skutterudite IrAs3: calculated and measured properties

Bulk modulus. Measurements give 150 GPa (skutterudite). Calculations give 151 GPa with DFT (LDA), 152 GPa with DFT-HSE06, 161 GPa with HSEsol, 143 GPa with DFT-r2SCAN, 117.1 GPa with PET-OMat-S (machine-learned potential), 133 GPa with rev-vdW-DF2, 148 GPa with r²SCAN+rVV10, 144 GPa with DFT-PBEsol, 129 GPa with DFT-PBE, 153 GPa with PBE0, 119 GPa with PET-MAD, Reuss's bound at 300 K, on a structure that the potential relaxed and DFT didn't, 166 GPa with HSE06+D3, 135 GPa with optB86b-vdW and 140 GPa with r²SCAN, Reuss's bound at 300 K.

Density. Measurements give 9.12 g/cm³ (skutterudite). Calculations give 9.05 g/cm³ with r²SCAN+rVV10, 8.76 g/cm³ with DFT-PBE and 8.97 g/cm³ with DFT-r2SCAN.

Lattice constant a. In the lab it is 8.467 Å, 8.469 Å (skutterudite, 298 K) and 8.47 Å (unfilled skutterudite, powder XRD). Calculations give 8.444 Å with MS2, 8.441 Å with r²SCAN0, 8.584 Å with DFT-PBE, 8.502 Å with vdW-DF-cx, 8.484 Å with DFT-PBEsol, 8.628 Å with BEEF-vdW, 8.75 Å with BLYP, 8.618 Å with revPBE, 8.455 Å with revPBE+D3, 8.876 Å with vdW-DF2, 8.632 Å with RPBE, 8.475 Å with PBE0, 8.514 Å with DFT-r2SCAN and 8.476 Å with DFT-HSE06.